When rhombohedral Mg$_2$GaSbO$_6$ [R3, no. 146] is calculated with DFT-HSE06, the calculated energy band gap is 4.55 eV.
When monoclinic CaIn$_4$ [C2/m, no. 12] is calculated with r²SCAN+rVV10, the formation energy is -0.34 eV/atom.
When orthorhombic RbMoSbO$_6$ [Imma, no. 74] is calculated with DFT-r2SCAN, the rigidity modulus is 88 GPa and the modulus of elasticity in tension is 214 GPa.
We ran DFT-r2SCAN on tetragonal YCu$_4$P$_2$ [P4$_2$/mnm, no. 136] and found that its calculated energy band gap is 0.00 eV.
When orthorhombic Lu$_2$Ir$_3$Si$_5$ [Ibam, no. 72] is calculated with anisotropic Eliashberg theory in r²SCAN, the anisotropic Eliashberg T$_c$ (r2SCAN) is 1.7 K.
When the (100) surface of monoclinic rubidium trifluoromethoxide [P2$_1$/c, no. 14] is calculated with r²SCAN+rVV10, the E$_{surf}$ is 0.23 J m-2.
We ran DFT-r2SCAN on cubic Pt$_7$In [Fm$\bar{3}$m, no. 225] and found that its density is 19.55 g/cm3, its energy relative to the most stable decomposition products is 1 meV/atom, its cohesive energy (E$_{coh}$) is 5.49 eV/atom and its total DOS at the Fermi energy is 1.21 per eV per atom.
We ran r²SCAN+rVV10, harmonic on tetragonal Ni$_7$SbAs$_2$ [I4/mmm, no. 139] and found that its minimum r2SCAN phonon frequency at cell-doubling zone-boundary points (negative if imaginary) is 49 cm^-1, its max. phonon frequency at q = 0 (r2SCAN, without NAC) is 290 cm^-1, its min. optical phonon freq. at Γ (DFT-r2SCAN, neg. if imag.) is 96 cm^-1, its mean vibrational frequency from the r²SCAN functional is 180 cm^-1, its zero-point energy (r2SCAN) is 33.5 meV/atom and its r2SCAN first phonon gap ω$_{top}$/ω$_{bottom}$ (no gap = 1) is 1.05.
When orthorhombic BaYCuS$_3$ [Cmcm, no. 63] is calculated with r²SCANh, of the electrons alone, at long wavelengths, the linear birefringence is 0.142 and the index of refraction is 2.382.
When the (31$\bar{1}$) surface of monoclinic Ho$_2$Re$_2$C$_3$ [C2/m, no. 12] is calculated with DFT-PBEsol, the E$_{surf}$ is 1.59 J m-2.
When wurtzite-derived Mg$_2$PN$_3$ is calculated with Boltzmann equation in r²SCAN, the relative coherence contribution to the lattice thermal conductivity at room temperature (BTE, r2SCAN) is 1.44 %, the ratio of maximum to minimum directional lattice thermal conductivity at room temperature from the Boltzmann transport equation with the r2SCAN functional is 1.42, the lowest principal lattice thermal conductivity at room temperature from the phonon Boltzmann equation with r2SCAN force constants is 22.69 W m⁻¹ K⁻¹, the r2SCAN BTE mode-averaged phonon linewidth normalized by frequency at room temperature is 0.90 %, the average lattice thermal conductivity at room temperature from the Boltzmann transport equation with r2SCAN is 28.02 W m⁻¹ K⁻¹ and the r2SCAN orientationally averaged lattice thermal conductivity κ$_{lat}$ for 20 nm grains at room temperature is 8.17 W m⁻¹ K⁻¹.
When tetragonal AgCuCdSiTe$_4$ [I$\bar{4}$, no. 82] is calculated with a search for other structures (r²SCAN, from learned potentials' guesses), the energy of the lowest-lying other polymorph found by crystal structure prediction with respect to the given structure is -6 meV/atom.
We ran DFT-r2SCAN on LiGaS2 [Pna21] and found that its phononic thermal conductivity κ$_{ph}$ parallel to the crystallographic a axis at room temperature from the BTE at the r2SCAN level is 11.66 W m⁻¹ K⁻¹, its κ$_{ph}$(300 K) parallel to b from the Peierls–Boltzmann equation at the r²SCAN level is 10.68 W m⁻¹ K⁻¹, its c-axis lattice thermal conductivity at room temperature from the Boltzmann transport equation with r2SCAN is 13.44 W m⁻¹ K⁻¹, its mean free path above which phonons carry half of the heat at room temperature (Boltzmann transport, r²SCAN) is 97.9 nm, its mean κ$_{lat}$ at room temperature with no phonon–isotope scattering (r2SCAN phonon BTE) is 12.20 W m⁻¹ K⁻¹ and its r2SCAN BTE 4ph share of heat-carrying phonon scattering at room temperature is 11.0 %. In the lab, LiGaS2 (Pna21) shows a thermal conductivity of 8.44 W/(m K) (along a, 296.5 K, laser flash) and a thermal conductivity of 10.06 W/(m K) (along c, 296.6 K, laser flash).
We ran Boltzmann equation in r²SCAN on ilmenite zinc metastannate and found that its relative coherence contribution to the lattice thermal conductivity at room temperature (BTE, r2SCAN) is 4.81 %, its ratio of maximum to minimum directional lattice thermal conductivity at room temperature from the Boltzmann transport equation with the r2SCAN functional is 1.34, its lowest principal lattice thermal conductivity at room temperature from the phonon Boltzmann equation with r2SCAN force constants is 5.62 W m⁻¹ K⁻¹, its r2SCAN BTE mode-averaged phonon linewidth normalized by frequency at room temperature is 2.28 % and its average lattice thermal conductivity at room temperature (r2SCAN) is 6.9 W m⁻¹ K⁻¹.
We ran DFT-HSE06 on tetragonal CaSn$_4$Te$_5$ [I4/mmm, no. 139] and found that its calculated energy band gap is 0.56 eV.
We ran Ziman's formula (on r²SCAN's electron-phonon coupling, with PBEsol's spin-orbit correction) on B2 WMo and found that its r2SCAN phonon-limited temperature coefficient of resistivity α at room temperature with any correction for spin-orbit coupling is 0.378 % per K.
When orthorhombic Na$_3$Ba$_2$Cu$_2$ [Cmmm, no. 65] is calculated with rev-vdW-DF2, the density is 3.24 g/cm3, the energy relative to the most stable decomposition products is 12 meV/atom and the total DOS at the Fermi energy is 0.62 per eV per atom.
When the (111) surface of Th4SiBi3 [P2/c] is calculated with r²SCAN+rVV10, the E$_{surf}$ is 1.10 J m-2.
When K2TiSi3O9 [R3] is calculated with r²SCAN+rVV10, the density is 2.79 g/cm3, the energy relative to the most stable decomposition products is 13 meV/atom and the cohesive energy (E$_{coh}$) is 6.12 eV/atom.
When trigonal MnAs$_2$O$_6$ [P$\bar{3}$1m, no. 162] is calculated with r²SCAN+U, the magnetization M is 0.00 μ_B/atom.
We ran r²SCAN with independent particles and r²SCANh's gap on AsSe2 [C2] (gap: own, wavelength: 589, thickness: 500) and found that its variation of the optical absorption onset with polarisation is 0.23 eV, its α(589 nm) is 0.00 per μm, its maximum theoretical power conversion efficiency (PCE) of a solar absorber layer 500 nm thick is 14.2 % and its independent-particle electronic dielectric constant is 7.76.
When triclinic sodium orthogermanate [P$\bar{1}$, no. 2] is calculated with r²SCAN, from the elastic constants, the compressional wave speed in the polycrystal is 5.72 km/s, the shear-wave speed in the polycrystal is 3.18 km/s and the Debye characteristic temperature from elastic data is 442 K.
When cubic V$_4$W$_3$Al [Im$\bar{3}$m, no. 229] is calculated with r²SCAN, for the best-conducting or the mean polarisation (remark: above a zero of ε1 at 0.55 eV that is too damped to count), the lowest plasmon energy ħω_p (highest-conductivity or averaged polarization) is 14.80 eV.
We ran DFT-r2SCAN on Mn2FeAl3 [C2/m] and found that its cell volume per atom is 13.6 Å³/atom.
When trigonal DyCrTeO$_6$ [P$\bar{3}$1c, no. 163] is calculated with r²SCAN+U, the formation energy is -2.42 eV/atom.
When cubic LiPt$_7$ [Fm$\bar{3}$m, no. 225] is calculated with the bands' velocities (r²SCAN, with PBEsol's spin-orbit correction), the r2SCAN plasma energy including any spin-orbit correction is 5.83 eV.
We ran DFT-r2SCAN on Al(IO3)3 [P63] and found that its density is 4.95 g/cm3, its energy relative to the most stable decomposition products is -48 meV/atom and its cohesive energy (E$_{coh}$) is 3.40 eV/atom.
We ran r²SCAN+rVV10 on monoclinic Bi$_3$Te$_2$Se$_2$ [C2/m, no. 12] and found that its intraband plasma frequency for a-axis polarisation is 3.99 eV, its Drude plasma frequency for E ∥ b is 3.51 eV, its c-axis plasma frequency is 3.79 eV and its largest plasma energy ħω_p along any direction is 5.13 eV.
When Sr2MnHfO6 [I4/m] (element: Mn) is calculated with PBEsol+U+V, the average linear-response Hubbard U is 7.50 eV, the average metal–ligand intersite Hubbard V from linear response is 1.46 eV and the d-state share of the valence band edge calculated with PBEsol+U+V is 0.00 %.
We ran HSE06 with spin-orbit coupling on monoclinic CsSbS$_2$ [P2$_1$/c, no. 14] and found that its calculated energy band gap is 2.60 eV.
When zinc-blende BeS [F-43m] is calculated with DFT-r2SCAN, the optical permittivity ε$_{opt}$ is 4.94, the minimum optical phonon frequency at q = 0 is 564 cm^-1 and the ω$_{max}$(Γ) with LO–TO splitting is 674 cm^-1.
When Ti5TaC6 [C2/m] is calculated with phonons alone in r²SCAN, at 300 K, the electron mean free path λ at room temperature (r2SCAN) is 12.2 nm.